First-principles data

| Formula | Space group | Case | Functional | Remark | Result | lab value |
|---|---|---|---|---|---|---|
| Ga6N5P | Cm, monoclinic | +3% (001) biaxial strain | MACE-MPA-0 (machine-learned potential) | - | mean atomic volume 13.6 A^3/atom | - |
| Ga2In3YN6 | P3m1, trigonal | - | MACE-MPA-0 (machine-learned potential) | - | lowest ω_opt(Γ) (< 0 if imaginary) -170.9 cm⁻¹ | - |
| thorium titanate (ThTi2O6) | C2/c, monoclinic | [010] axis strained uniaxially by -1% | r2SCAN+rVV10 | - | effective mass of electrons 2.86 m0 | - |
| Bi4PO4Br | C2/m, monoclinic | - | MACE-MPA-0 (machine-learned potential) | - | lowest ω_opt(Γ) (< 0 if imaginary) -57.17 cm⁻¹ | - |
| HgCd4S2Te3 | Cm, monoclinic | +1% (100) biaxial strain | GGA-PBE | - | cell parameter a 14.90 Å; unit-cell parameter b 4.548 Å; cell length c 11.11 Å; ρ_calc 5.639 g/cc; mean distance to the closest neighbouring atom 2.668 Å; shortest Hg–X distance (X in the first shell) 2.685 Å | - |
| L12 Cu3Au | - | - | GGA-PBEsol | - | DOS near E_F (about ±0.2 eV) 0.293 states/eV per atom; average electron speed at the Fermi level 8.556 10⁵ m/s | - |
| ordered Ga0.5Al0.5N | P3m1, trigonal | (0001) biaxial strain, ε_∥ = +2%, ε_⊥ = 0 | HSE06@PBE | - | calculated E_g^dir 3.592 eV | - |
| Hf3S4Se2 | P-3m1, trigonal | P-3m1-ordered, unlike-pair fraction 33% | vdW-DF-cx | doubtful: it includes the strain energy of another functional's geometry | E_rel (reference: P-3m1 ordering, 17% unlike pairs) -3.249 meV/atom | - |
| ZrCu2P2 | P-3m1, trigonal | [0001] axis strained uniaxially by +1.2% | LDA | - | mean atomic volume 14.8 A^3/atom | - |
| TaNbS2Se2 | P3m1, trigonal | -3% (0001) biaxial strain | PBE+D3(BJ) | - | DOS near E_F (about ±0.2 eV) 0.836 states/eV per atom; strain-induced change in total energy 28.45 meV/atom; average in-plane stress (σ_xx + σ_yy)/2 (tensile > 0) -7.593 GPa | - |
| Cu4Ni2Pt | R3m, rhombohedral | [0001] axis strained uniaxially by +2% | EAM (force field) | - | strain-induced change in total energy 3.077 meV/atom; uniaxial stress (+ tensile, − compressive) 4.090 GPa | - |
| CSi9 | I-4, tetragonal | under +3% shear between [100] and [001] | GGA-PBEsol | - | calculated electronic band gap 0.43 eV | - |
| ZB gallium(III) arsenide | - | - | r²SCAN | - | mean atomic volume 22.8 A^3/atom | volume 22.59 Å³/atom (diffraction) |
| SnNiCu2 | F-43m, cubic | - | GGA-PBE | - | DOS near E_F (about ±0.2 eV) 0.400 states/eV per atom; average electron speed at the Fermi level 8.150 10⁵ m/s | - |
| ZrSn3S8 | R-3m | +1.5% biaxial strain in the (0001) plane, other dimensions held | GGA-PBE | without LO-TO splitting | ω_max(Γ) 312 cm⁻¹ | - |
| ordered Mg0.75Hg0.25F2 | Pmmm, orthorhombic | - | GGA-PBEsol | - | calculated E_g^dir 2.965 eV | - |
| Pd2HfTe4Se2 | P3m1, trigonal | -0.8% (0001) biaxial strain | LDA | - | calculated electronic band gap 0.00 eV | - |
| Cd3Hg3P4 | P-42m | - | GGA-PBEsol | doubtful: it includes the strain energy of another functional's geometry | ΔH_f 0.30 eV atom⁻¹ | - |
| molybdenum ditelluride (MoTe2) | - | 2D sheet, biaxial in-plane strain ε = +3.6% | Stillinger-Weber (force field) | without LO-TO splitting | ω_max(Γ) 333 cm⁻¹ | - |
| full-Heusler SnNi2Ti | - | - | PET-OMat-S (machine-learned potential) | - | mean atomic volume 14.3 A^3/atom | volume 14.11 Å³/atom (diffraction) |
| MgSc2O4 | R3m, rhombohedral | - | rigid-ion Morse (force field) | - | mean atomic volume 12.5 A^3/atom | - |
| Hf2BaSrO6 | Cmmm, orthorhombic | using the SrBaTi2O6 cell parameters | GGA-PBE | without LO-TO splitting | ω_max(Γ) 958 cm⁻¹ | - |
| willemite-II silicon nitride | - | under 15 GPa pressure | HSE06@PBE | - | calculated E_g^dir 5.859 eV | Si3N4 (Fd-3m) at ambient pressure: band gap 4.85 eV (powder, soft X-ray emission and absorption) |
| Sr2PbTiO6 | P4mm | - | GGA-PBE | doubtful: the result may have an error that comes from the set-up or the analysis | first-shell Sr bond distance (max.) 2.852 Å | - |
| kagome LuMn6Sn6 | P6/mmm | +1% biaxial strain in the (0001) plane | WC | - | net magnetization 1.03 Bohr magnetons per atom | - |
| tungsten(VI) oxide (WO3) | Pm-3m, cubic | [001] axis strained uniaxially by -1.6% | GGA-PBEsol | - | lowest ω_opt(Γ) (< 0 if imaginary) -294.0 cm⁻¹ | - |
| VHfS4 | - | 2D sheet, uniaxially strained in-plane by -1.6%, normal to a shortest lattice vector | GGA-PBE | - | DOS near E_F (about ±0.2 eV) 0.498 states/eV per atom; spin polarization P close to the Fermi level 93.76 %; highest spin moment of any atom 1.031 Bohr magnetons; strain-induced change in total energy 2.169 meV/atom; uniaxial stress (tension positive) -1.161 N/m | - |
| rutile GeO2 | P42/mnm | started as rutile | PBE+D3(BJ) | doubtful: it includes the strain energy of another functional's geometry | ΔH_f -1.69 eV atom⁻¹ | formation enthalpy -580.1 kJ/mol (298.15 K) |
| NiIn2F4 | I4/mmm, tetragonal | - | GGA-PBEsol | not the ground state; doubtful | effective mass of electrons 1.56 m0 | - |
| LuB4 | P4/mbm | - | LDA | - | DOS near E_F (about ±0.4 eV) 0.102 states/eV per atom | - |
| Bi2Ag2Au | Cmce, orthorhombic | under 2 GPa pressure | r²SCAN | - | mean atomic volume 22.9 A^3/atom | - |
| In2S3 | R-3c | - | GGA-PBEsol | without LO-TO splitting | ω_max(Γ) 334 cm⁻¹ | In2S3 (tetragonal defect spinel, I41/amd): highest zone-centre phonon 367 cm⁻¹ (Raman scattering) |